| Crystal | Space group | Functional | Equilibrium volume at room temperature (r2SCAN + phonons) [Å³/atom] | experiment |
|---|---|---|---|---|
| cubic Sc3PbB | #221 | r2SCAN, at 300 K with vibrations | 20.61 | volume 19.75 Å³/atom (diffraction) |
| MnPt7 | Fm-3m | r2SCAN, at 300 K with vibrations | 15.31 | - |
| monoclinic HfZr4N4 | #12 | r2SCAN, at 300 K with vibrations | 13.45 | - |
| tetragonal MnCoGa | #107 | r2SCAN, at 300 K with vibrations | 12.96 | - |
| tetragonal La2Ni4GeP3 | #99 | r2SCAN, at 300 K with vibrations | 16.23 | - |
| CaF2 | Fm-3m | r2SCAN, at 300 K with vibrations | 13.69 | volume 13.50 Å³/atom (100 K, diffraction) |
| Nb5Ge3B | P63/mcm | r2SCAN, at 300 K with vibrations | 15.49 | - |
| cubic iron mononitride (FeN) | #216 | r2SCAN, at 300 K with vibrations | 11.00 | volume 9.99 Å³/atom (diffraction) |
| monoclinic MnCo3B4 | #6 | r2SCAN, at 300 K with vibrations | 7.93 | - |
| rhombohedral Mg2ScCr3S8 | #166 | r2SCAN+rVV10, at 300 K with vibrations | 19.50 | - |
| Th3P4-type Nd3S4 | - | r2SCAN, at 300 K with vibrations | 23.09 | volume 22.13 Å³/atom (diffraction) |
| In2AlN3 | Cmc21 | r2SCAN, at 300 K with vibrations | 13.70 | - |
| zinc blende Ge0.5Si0.5 | #216 | r2SCAN, at 300 K with vibrations | 21.45 | - |
| monoclinic rhodium diarsenide (RhAs2) | #14 | r2SCAN, at 300 K with vibrations | 17.60 | - |
| hexagonal LaIr6B4 | #191 | r2SCAN, at 300 K with vibrations | 14.47 | - |
| B2AsP | P-4m2 | r2SCAN, at 300 K with vibrations | 12.76 | - |